DFT results

| formula | space group | case | method | remark | result | expt. |
|---|---|---|---|---|---|---|
| Eu2HgTl | Fm-3m | - | r2SCAN+rVV10 | - | magnetization M 0.00 Bohr magnetons per atom | - |
| hexagonal niobium(III) oxide | No. 182 | - | DFT-r2SCAN | - | formation energy per atom -2.48 eV per atom | - |
| BaTiN2 | P4/nmm | start: r²SCAN | G₀W₀@r2SCAN | - | G0W0-corrected r2SCAN minimum direct band gap 2.04 eV; energy difference between the lowest direct and fundamental quasiparticle gaps (G₀W₀, r²SCAN starting point) 0.17 eV | - |
| cubic ordered Hf0.5Zr0.5Tc | No. 225 | - | DFT-r2SCAN | - | F adsorption energy (r2SCAN) -2.328 eV | - |
| cubic Cs2SiCl6 | No. 225 | (111) surface | the study of adsorption in HSE06+D4 (starting from r2SCAN+rVV10's structures) | - | E_ads of CO (HSE06+D4) -0.16 eV | - |
| rhombohedral InSbTe3 | No. 160 | - | DFT-HSE06 | - | computed band-gap energy 0.00 eV | - |
| tetragonal Ni3Pt4Al | No. 139 | spin-restricted | DFT-r2SCAN | - | formation energy per atom -0.38 eV per atom | - |
| orthorhombic Ti2VO5 | No. 63 | - | DFT-HSE06 | - | formation energy per atom -3.04 eV per atom | - |
| trigonal K16Na16GeO3(TeO3)15 | No. 143 | - | DFT-r2SCAN | - | average volume per atom 18.1 Å3/atom | - |
| 1T-TiSeS | - | - | r2SCAN+rVV10 | - | magnetization M 0.00 Bohr magnetons per atom | - |
| monoclinic CsSbO2 | No. 15 | - | DFT-r2SCAN | - | density 4.94 g/cm^3; energy above the convex hull of competing phases -37 meV per atom; E_coh 3.84 eV per atom | - |
| tetragonal Mg3Rh4Al | No. 123 | - | DFT-r2SCAN | - | average volume per atom 14.3 Å3/atom | - |
| CaBe2Ge2-type LaNi2As2 | - | (112) surface | RPBE | - | DFT (RPBE) adsorption energy for H* -0.211 eV; ΔE_CO* (RPBE) -1.35 eV; difference in adsorption energy (H minus CO) calculated with the RPBE functional 1.14 eV | - |
| orthorhombic SrO3 | No. 41 | (100) surface | DFT-r2SCAN | - | adsorption energy of intact CH4 (r²SCAN) -0.18 eV | - |
| AgMg2GaTe4 | I-42m | Mn on Ga's site | r2SCAN+rVV10, against HSE06's band edges | - | acceptor ionization energy 0.58 eV; trap depth of the deepest defect level, relative to the nearest band edge 0.58 eV | - |
| NiAs-type vanadium phosphide | No. 194 | (10-12) surface | r2SCAN+rVV10 | - | WF 4.60 eV | - |
| monoclinic SnSe5 | No. 12 | interstitial Ga (Ga_i) | the study of a defect (r2SCAN+rVV10, against HSE06's band edges) | - | defect formation enthalpy at mid-gap E_F under the growth conditions most favourable to the defect 0.15 eV; ΔE_f of the interstitial (E_F at mid-gap, μ of the pure element) -1.58 eV | - |
| orthorhombic RbMoSbO6 | No. 46 | (110) surface | DFT-r2SCAN | perhaps lowered by a distortion | surface energy per unit area 1.04 J m⁻² | - |
| Li2SiO3 | Cmc21 | - | DFT-HSE06 | - | average volume per atom 9.8 Å3/atom | volume = 9.84 Å³/atom (diffraction) |
| monoclinic aluminum antimonate | No. 12 | - | DFT-r2SCAN | - | elastic shear modulus 82 GPa; elastic modulus 214 GPa | - |
| rhombohedral YCr(BO3)2 | No. 148 | - | r2SCAN+U | - | K_0 177 GPa | - |
| tetragonal Mg4AuIn2 | No. 139 | - | r2SCAN+rVV10 | - | density 5.67 g/cm^3; energy above the convex hull of competing phases 16 meV per atom; E_coh 2.61 eV per atom; D(E_F) 0.31 per eV per atom | - |
| triclinic Ca8La8Fe8Sn7RuO48 | No. 1 | - | r2SCAN+U | - | elastic shear modulus 80 GPa; elastic modulus 208 GPa | - |
| cubic Sr16MgGe14ReO48 | No. 225 | - | r2SCANh | - | formation energy per atom -2.47 eV per atom | - |
| Ba2ErO3Cl | P4/nmm | no spin | DFT-r2SCAN | - | formation energy per atom -3.30 eV per atom | - |
| orthorhombic terbium cobaltite | No. 62 | - | r2SCAN+rVV10 | - | CB to CB+1 separation ΔE at the CBM k-point 0.04 eV; minimum VB1–VB2 splitting over states near the VBM 0.00 eV; lowest hole effective mass in any crystal direction 2.63 mₑ; hole effective mass in the heaviest direction 11.93 mₑ; abs(E_v↑ − E_v↓) 0.00 eV; splitting between the top two valence bands at the VBM 0.05 eV | - |
| monoclinic Rb2Ge2S5 | No. 15 | - | r2SCAN+rVV10 | - | formation energy per atom -0.92 eV per atom | - |
| tetragonal In2GeSe | No. 122 | temperature: 300 | Boltzmann equation in PET-MAD, on a structure that the potential relaxed and DFT didn't | - | average phonon thermal conductivity at 300 K from Boltzmann transport with an ML potential 4.23 W/(m K); phonon thermal conductivity in the direction of highest conductivity at 300 K from Boltzmann transport calculations with an ML potential 4.27 W/(m K); smallest eigenvalue of κ_lat (ML potential, phonon BTE, T = 300 K) 4.16 W/(m K); ratio of largest to smallest principal lattice thermal conductivity at 300 K from the phonon Boltzmann equation with a machine-learnt potential 1.03; mean phonon thermal conductivity κ_ph at 300 K for isotopically pure material (Boltzmann transport, machine-learned force field) 4.26 W/(m K); mean ratio of phonon linewidth to phonon frequency at 300 K from the Boltzmann equation with MLIP force constants 2.10 % | - |
| Ca3PbTi8F40 | Cm | - | PBE0 | - | formation energy per atom -3.61 eV per atom | - |
| hexagonal Hf2CAs | No. 194 | (10-11) surface | DFT-r2SCAN | - | surface energy per unit area 1.84 J m⁻² | - |
| monoclinic KGe2VO6 | No. 15 | - | r2SCAN+U | - | formation energy per atom -2.12 eV per atom | - |
| half-Heusler ZrCoSb | - | (110) surface, spin-restricted | DFT-r2SCAN | - | ionization potential 4.03 eV | - |